First-principles data

WC gives tetragonal SrTiO3 in I4/mcm a volume of 12 Å³ per atom. Experiment gives it a volume of 11.84 Å³/atom (diffraction).
DFT-HSE06 gives In₂AlGaS₄ in I4̄2m, no. 121 a volume of 24 Å³ per atom.
r2SCAN+rVV10 predicts that PdSnSe₃ in C2/m, no. 12 has a volume of 26 Å³ per atom.
PET-OMat-S (machine-learned potential) predicts that PdPtTe₂ in Pmmm, no. 47 has a volume of 27 Å³ per atom.
DFT-HSE06 gives Cu3Sn2S2 in R-3m a volume of 18 Å³ per atom.
BEEF-vdW predicts that La₆As₃P in Cm, no. 8 has a volume of 33 Å³ per atom.
DFT-HSE06 gives NiPt₂Fe in P4/mmm, no. 123 a volume of 14 Å³ per atom.
DFT-r2SCAN gives ScAuZnIn in F4̄3m, no. 216 a volume of 19 Å³ per atom.
MACE-MPA-0 (machine-learned potential) gives LaAgSb in I4₁md, no. 109 a volume of 28 Å³ per atom.
SCAN+rVV10 predicts that TiWN₂ in Pmm2, no. 25 has a volume of 10 Å³ per atom.
DFT-PBEsol gives YSc2InN4 in R3m a volume of 12 Å³ per atom.
GAM predicts that KBaHf₂O₆ in Fm3̄m, no. 225 has a volume of 15 Å³ per atom.
SevenNet-l3i5 (machine-learned potential) predicts that HfTiSnO₆ in P312, no. 149 has a volume of 12 Å³ per atom.
DFT-r2SCAN gives TaTi₂MoCo₂ in Fmm2, no. 42 a volume of 14 Å³ per atom.
SevenNet-0 (machine-learned potential) predicts that LaScPt₂Zn in I4̄m2, no. 119 has a volume of 21 Å³ per atom.
rVV10 predicts that SbRh₃ in Pm3̄m, no. 221 has a volume of 16 Å³ per atom.